{"compound": "GeSiO4", "space_group": "Cmmm", "system": "+1.6% biaxial strain parallel to (001)", "method": "HSE06@PBE", "calculated bandgap energy [eV]": 4.8}
{"compound": "SrCa3Zn2N4", "space_group": "Amm2", "system": "-0.75% biaxial strain in the (001) plane", "method": "LDA", "calculated min. direct gap [eV]": 0.742}
{"compound": "GeSi5N8", "space_group": "I-4", "method": "HSE06", "calculated min. direct gap [eV]": 5.448}
{"compound": "Ti3VO8", "space_group": "P2/m", "method": "LDA", "net magnetic moment μ [μB per atom]": 0.1}
{"compound": "Ni", "space_group": "Fm-3m", "method": "optB88-vdW", "net magnetic moment μ [μB per atom]": 0.6, "measured": "saturation moment per atom = 0.616 μB (extrapolated to 0 K)"}
{"compound": "tetragonal potassium hexachlorostannate(IV)", "system": "[001] axis strained uniaxially by -1.5%", "method": "PBE", "electron effective mass m* [m₀]": 0.68}
{"compound": "Sc2Ge2Te5", "space_group": "P-3m1", "system": "-1.2% biaxial strain parallel to (0001)", "method": "rev-vdW-DF2", "lattice parameter a [Å]": 4.119, "lattice constant c [Å]": 17.21, "crystallographic density D_x [g/cm3]": 5.735, "mean distance to the closest neighbouring atom [Å]": 2.905, "shortest bond length from Sc to its first coordination sphere [Å]": 2.834, "longest Sc bond length in the first coordination shell [Å]": 3.052}
{"compound": "In3Al2Sb5", "space_group": "C2", "method": "r²SCAN", "average nearest-neighbor distance at the 4-coordinate In site [Å]": 2.833}
{"compound": "lanthanum digermanide", "space_group": "I4/mmm", "method": "PBEsol", "resistivity–mean free path product in the basal plane [10⁻¹⁶ Ω m²]": 18.18, "c-axis resistivity scaling figure of merit (ρ_0λ) [10⁻¹⁶ Ω m²]": 10.92}
{"compound": "V2ZrSi2", "space_group": "I4/mmm", "system": "fixed Co2ZrSi2 cell", "method": "PBEsol", "mean distance to the closest neighbouring atom [Å]": 2.322, "average nearest-neighbor distance at the 4-coordinate V site [Å]": 2.288}
{"compound": "strontium sulfite", "space_group": "P2_1/m", "method": "LDA", "ΔE_f [eV/atom]": -2.7, "measured": "SrSO3 (phase not stated): formation enthalpy = -1177 kJ/mol, or -2.44 eV/atom (298 K)"}
{"compound": "YScInN3", "space_group": "P3m1", "system": "+1.5% biaxial strain parallel to (0001)", "method": "PBE", "lowest zone-center optical phonon frequency (negative if imaginary) [cm-1]": 94.84, "average ε_∞": 9.468}
{"compound": "magnesia", "system": "[111] axis strained uniaxially by -1.6%", "method": "PBE+D3(BJ)", "strain energy per atom [meV/atom]": 2.619, "uniaxial stress (+ tensile, − compressive) [GPa]": -5.599}
{"compound": "Sb2STe2", "space_group": "R3m", "system": "-0.5% biaxial strain parallel to (0001)", "method": "PET-MAD-S 1.6+D3(BJ) (machine-learned potential)", "remark": "without LO-TO splitting", "highest optical phonon frequency at Γ [cm-1]": 237}
{"compound": "TiNbMo2", "space_group": "Imm2", "system": "+1.6% biaxial strain parallel to (001)", "method": "rev-vdW-DF2", "volume per atom [Å^3/atom]": 17}
{"compound": "silicon carbide", "space_group": "P-6m2", "method": "PET-OMat-S (machine-learned potential)", "incompressibility [GPa]": 181, "measured": "SiC (phase not stated): bulk modulus = 213 GPa (ceramic)"}
{"compound": "K2NiF4-type Sr2ZrO4", "system": "at 4 GPa", "method": "PBEsol", "hole eff. mass (directional harmonic avg.) [m₀]": 1.465}
{"compound": "Pd6ZnBBi", "space_group": "P-6", "method": "SevenNet-l3i5 (machine-learned potential)", "incompressibility [GPa]": 139}
{"compound": "HfZr3O8", "space_group": "Pmmm", "system": "fixed HfTi3O8 cell", "method": "r²SCAN", "hole eff. mass (directional harmonic avg.) [m₀]": 1.786}
{"compound": "WMo2ReS8", "space_group": "Pmm2", "system": "[010] axis strained uniaxially by -2.4%", "method": "rev-vdW-DF2", "volume per atom [Å^3/atom]": 17}
{"compound": "MoWS4", "space_group": "P-6m2", "method": "optB86b-vdW", "calculated bandgap energy [eV]": 0.9, "measured": "MoWS4 (alloy, P63/mmc): band gap = 1.4 eV (photoluminescence at ambient conditions)"}
{"compound": "IrAl3", "space_group": "R-3m", "method": "PBEsol", "calculated bandgap energy [eV]": 0.0}
{"compound": "B20 CoSi", "space_group": "P213", "system": "-0.5% biaxial strain in the (001) plane", "method": "PBEsol", "remark": "without LO-TO splitting", "highest optical phonon frequency at Γ [cm-1]": 447, "measured": "unstrained CoSi (B20 cubic, P213): highest zone-centre phonon = 423.4 cm⁻¹ (single crystal, 40 K, inelastic neutron scattering)"}
{"compound": "FeCoPtNi", "space_group": "Pmmm", "system": "+1% biaxial strain parallel to (001)", "method": "PBEsol", "density of electronic states g(E) within roughly 0.2 eV on either side of the Fermi level [states/eV per atom]": 0.740, "DOS spin polarization near E_F [%]": -46.43, "maximum local spin moment [Bohr magnetons]": 2.842, "strain energy per atom [meV/atom]": 2.356, "average of the two in-plane principal stresses (tension taken as positive) [GPa]": 3.366}